Computed values

- V2Al5 (P4/mbm), under biaxial strain of +1% in the (001) plane: rev-vdW-DF2 N(E) within ~0.4 eV of EF 0.602 states/eV per atom
- CdPbAs2 (Aem2): SCAN N(E) within ~0.4 eV of EF 0.141 states/eV per atom
- Mg4Si3GeN8 (P1): PBEsol cell volume per atom 11 Å3/atom
- MgAg2 (C2/c): PBE cell volume per atom 18 Å3/atom
- Ga2SeS, sheet, +0.5% biaxial strain in its plane: RPBE (remark: doubtful) IP 5.9 eV
- Cu4SiP10 (R3m): PBE+D3 calculated band-gap energy 0.0 eV
- SbRuFe2O6 (R3): PBE ρ_calc 6.213 g/cm3, nearest-neighbor distance averaged over all atoms 1.997 Å, a-axis lattice constant 5.283 Å, lattice parameter c 14.28 Å, average Sb-site bond length (6 nearest neighbors) 2.245 Å
- ordered Mg0.5Zn0.5 (P-6m2), under biaxial strain of +1.5% in the (0001) plane: LDA wavenumber of the lowest-lying optical phonon at the Brillouin zone centre (negative if imaginary) 143.8 cm⁻¹
- WMnP2Br2 (P-6m2): PBEsol magnetization M 0.8 μB/atom
- SrAu2 (P6/mmm), -1.5% biaxial strain in the (0001) plane, other dimensions held: r2SCAN (remark: without LO-TO splitting) top zone-centre optical mode 136 cm⁻¹
- ordered AlP0.5Sb0.5 (R3m), shear strain of +2.4% between the [1-100] and [11-20] directions: PBEsol calculated minimum direct energy gap 0.299 eV
- TlCaF3 (Pm-3m): PBEsol VRH Poisson's ratio 0.307, longitudinal wave velocity of the polycrystalline aggregate 3.979 km/s, polycrystalline transverse sound velocity 2.098 km/s, Debye temperature from elastic constants 269.6 K
- LuRu3C (Pm-3m): LDA N(E) within ~0.2 eV of EF 0.701 states/eV per atom
- FeCo6Pt7 (P4/mmm): PBE magnetization M 1.2 μB/atom
- ordered ZnS0.5Se0.5 (P-4m2): PET-OMAD-S (machine-learned potential) ΔEf -0.7 eV per atom
- ordered Hf0.75Zr0.25O2 (I-42m): PBE relative energy E_rel (reference: P-4m2 ordering) -0.205 meV atom⁻¹
- ordered Sc0.5In0.5N (P4/nmm): PBE C13 122.6 GPa, C33 279.6 GPa, C44 130.7 GPa, VRH Poisson's ratio 0.238, longitudinal wave velocity of the polycrystalline aggregate 7.170 km/s, polycrystalline transverse sound velocity 4.203 km/s
- ScAlN2 (P4/mmm): PET-OMat-S (machine-learned potential) bulk modulus K 209 GPa
- antiperovskite Fe3RhN, under biaxial strain of +0.5% in the (001) plane: PBE (remark: doubtful) N(E) within ~0.2 eV of EF 0.791 states/eV per atom, spin polarization P close to the Fermi level -53.96 %
- ordered Cd0.5Zn0.5Te (P3m1), under biaxial strain of +1.6% in the (0001) plane: HSE06@PBE calculated band-gap energy 1.6 eV
- TiTaAl6 (Cmmm), under biaxial strain of +3% in the (001) plane: PW91 calculated band-gap energy 0.0 eV
- In4GaAlN6 (P3m1), ε = +2% along [11-20], all other strain components zero: HSE06@PBE calculated minimum direct energy gap 1.255 eV
- Ga4Al2P5As (Cm): GW (G₀W₀@PBE) calculated minimum direct energy gap 2.183 eV
- Ag3Sb (Pmm2), +1% biaxial strain in the (001) plane: PET-OMAD-S (machine-learned potential) cell volume per atom 19 Å3/atom [experiment: unstrained Ag3Sb (Pmm2): volume 18.69 Å³/atom (diffraction)]